Al6P4AsSb (P3m1) by PET-OMAD-S (machine-learned potential) (remark: without LO-TO splitting) → highest zone-center phonon frequency 447 cm-1
ordered In₀.₈Al₀.₂Sb₀.₆P₀.₄ (Cm), +0.5% biaxial strain in the (001) plane by r²SCAN (remark: without LO-TO splitting) → highest zone-center phonon frequency 403 cm-1
lithium copper gallium selenide (LiCuGa₂Se₄) (I4̄2m) by PET-OMat-S (machine-learned potential) (remark: without LO-TO splitting) → highest zone-center phonon frequency 365 cm-1
strontium copper germanide (SrCuGe₃) (I4mm), on the lattice of SrPtGe3 by HSE06 (remark: doubtful: differences from other cells or methods may come from unequal k-meshes, smearings or other settings; without LO-TO splitting) → highest zone-center phonon frequency 222 cm-1
In2 S1 Si1 (R3̄m) by r²SCAN (remark: without LO-TO splitting) → highest zone-center phonon frequency 252 cm-1
Nb₄Au₃ intermetallic (P6/mmm) by PBEsol (remark: without LO-TO splitting) → highest zone-center phonon frequency 269 cm-1
ordered In₀.₂₅Al₀.₇₅Sb (Pmm2), -1.6% uniaxial strain along [100] by r²SCAN (remark: without LO-TO splitting) → highest zone-center phonon frequency 334 cm-1
Ge2HfN4 (R3m) by r²SCAN (remark: without LO-TO splitting) → highest zone-center phonon frequency 891 cm-1
lanthanum tantalum oxide (LaTaO₄) (Cmc2₁), +2% uniaxial strain along [010] by r²SCAN (remark: without LO-TO splitting) → highest zone-center phonon frequency 830 cm-1; vs experimental value: unstrained LaTaO4 (P21/c): highest zone-centre phonon 832 cm⁻¹ (polycrystal, 97.5% dense, infrared reflectivity fit)
lead zinc tin sulfide (Pb₂ZnSn₂S₅) (R3̄m) by PET-OMat-S (machine-learned potential) (remark: without LO-TO splitting) → highest zone-center phonon frequency 237 cm-1
magnesium gold tin telluride (MgAu₂SnTe₄) (I4̄) by PBEsol (remark: without LO-TO splitting) → highest zone-center phonon frequency 241 cm-1
strontium lead oxide (Sr₂PbO₄) (P2₁/m), at 4 GPa by PBEsol (remark: without LO-TO splitting) → highest zone-center phonon frequency 657 cm-1
rock-salt YN, +2.4% shear strain between [001] and [110] by r²SCAN (remark: without LO-TO splitting) → highest zone-center phonon frequency 203 cm-1
ilmenite-type CaSnO₃, -3% uniaxial strain along [11-20] by rigid-ion Morse (force field) (remark: without LO-TO splitting) → highest zone-center phonon frequency 743 cm-1
Sc₃CoIn₂ intermetallic (P4/mmm) by PET-OMat-S (machine-learned potential) (remark: without LO-TO splitting) → highest zone-center phonon frequency 269 cm-1
ordered GaP₀.₅As₀.₂₅Sb₀.₂₅ (P3m1) by SG4 (remark: without LO-TO splitting) → highest zone-center phonon frequency 359 cm-1
SrMg₂Bi₂ intermetallic (I4/mmm), -2% biaxial strain in the (001) plane by PBEsol+D3 (remark: without LO-TO splitting) → highest zone-center phonon frequency 277 cm-1
LaLuAg2Cu2Zn6 (Imm2), +1.6% biaxial strain in the (010) plane, other dimensions held by r²SCAN (remark: without LO-TO splitting) → highest zone-center phonon frequency 221 cm-1
Cu2 P1 S4 (I4̄2m), -1.2% biaxial strain in the (001) plane by PBEsol (remark: without LO-TO splitting) → highest zone-center phonon frequency 503 cm-1
β-TaNO (P2₁/c), -1% biaxial strain in the (001) plane by PBEsol (remark: without LO-TO splitting) → highest zone-center phonon frequency 846 cm-1; vs experimental value: unstrained TaNO (P21/c): highest zone-centre phonon 835 cm⁻¹ (powder, Raman at ambient conditions)
F1 Ge1 La1 N2 (Cmcm), -2.4% uniaxial strain along [100], other dimensions held by r²SCAN (remark: without LO-TO splitting) → highest zone-center phonon frequency 984 cm-1
V₂NbFe intermetallic (Fm3̄m) by r²SCAN (remark: without LO-TO splitting) → highest zone-center phonon frequency 272 cm-1
barium iridium nickel oxide (Ba₂IrNiO₆) (Fm3̄m) by PET-OMat-S (machine-learned potential) (remark: without LO-TO splitting) → highest zone-center phonon frequency 698 cm-1
ordered Si₀.₁₂₅Ge₀.₈₇₅ (P4̄m2), -2% uniaxial strain along [110] by GFN1-xTB (tight binding) (remark: without LO-TO splitting) → highest zone-center phonon frequency 316 cm-1